Computed values

Zn2Ti3O8 in R32 was studied in r2SCANh, of the electrons alone, at long wavelengths, where its Δn equals 0.384 and its refractive index n equals 2.193.

Within r2SCAN+U, of the electrons alone, at long wavelengths, MgWO4 in C2/m is found to have a Δn of 0.020 and a refractive index n of 1.746. In experiments on MgWO4 (P2/c), the refractive index is 2.0478 (at 633 nm, middle principal value, prism coupler).

CsYO2 in P63/mmc was studied in r2SCAN0, of the electrons alone, at long wavelengths, where its Δn equals 0.045 and its refractive index n equals 1.873.

Within r2SCAN, of the electrons alone, at long wavelengths, ScC6As in P63mc is found to have a Δn of 0.122 and a refractive index n of 1.998.

TaO(AsO4) in Pnma was studied in HSE06, of the electrons alone, at long wavelengths, where its Δn equals 0.074 and its refractive index n equals 1.808.

HfO2 in Pnma was studied in PBE0, of the electrons alone, at long wavelengths, where its Δn equals 0.259 and its refractive index n equals 1.895. Experimentally, HfO2 (phase not stated) has a refractive index of 1.95 (infrared).

Within r2SCAN, of the electrons alone, at long wavelengths, CaHf(BO3)2 in R-3 is found to have a Δn of 0.124 and a refractive index n of 1.790.

LiCdTiNbO6 in Pc was studied in HSE06, of the electrons alone, at long wavelengths, where its Δn equals 0.132 and its refractive index n equals 2.229.